{"compound": "LaNiAs", "space_group": "P63/mmc, no. 194", "method": "hybrid DFT (HSE06)", "calculated energy gap [eV]": 0.00}
{"compound": "CdFeO3", "space_group": "Cm, no. 8", "method": "DFT (r2SCAN)", "max. atomic moment [Bohr magnetons]": 3.53, "saturation magnetisation μ_0M_s [T]": 0.00, "energy of the lowest non-ferromagnetic order relative to the ferromagnetic state [meV per magnetic atom]": -6.4}
{"compound": "BaMgF4", "space_group": "Cmc21", "method": "hybrid DFT (HSE06)", "calculated energy gap [eV]": 9.44, "measured": "optical gap = 9.5 eV (absorption onset from transmission and excitation spectra)"}
{"compound": "LiMnCl3", "space_group": "P-1, no. 2", "method": "DFT (r2SCAN)", "crystal density [g/cm^3]": 2.72, "E_compound − E_competing phases [meV atom⁻¹]": 23, "cohesive energy E_c [eV per atom]": 3.52}
{"compound": "Ba9Pd", "space_group": "P21/m, no. 11", "method": "DFT (r2SCAN)", "crystal density [g/cm^3]": 3.69, "cohesive energy E_c [eV per atom]": 2.36, "DOS(E_F) [per eV per atom]": 0.83}
{"compound": "LiCuFeF6", "space_group": "Pc, no. 7", "method": "DFT (r2SCAN)", "crystal density [g/cm^3]": 4.06, "E_compound − E_competing phases [meV atom⁻¹]": 5, "cohesive energy E_c [eV per atom]": 4.19}
{"compound": "Cs2SnI", "space_group": "I-4, no. 82", "method": "r²SCAN+rVV10", "volume per atom [A^3/atom]": 52.4}
{"compound": "MgBe2S4", "space_group": "Pnnm, no. 58", "method": "DFT (r2SCAN)", "volume per atom [A^3/atom]": 16.5}